Simulation summary

[HSE06+D3] WSSe (#187) (remark: without LO-TO splitting): highest Γ-point phonon frequency = 448 cm-1; vs observed: WSSe (P3m1): highest zone-centre phonon 422 cm⁻¹ (film, 1 layer, 10 K, Raman)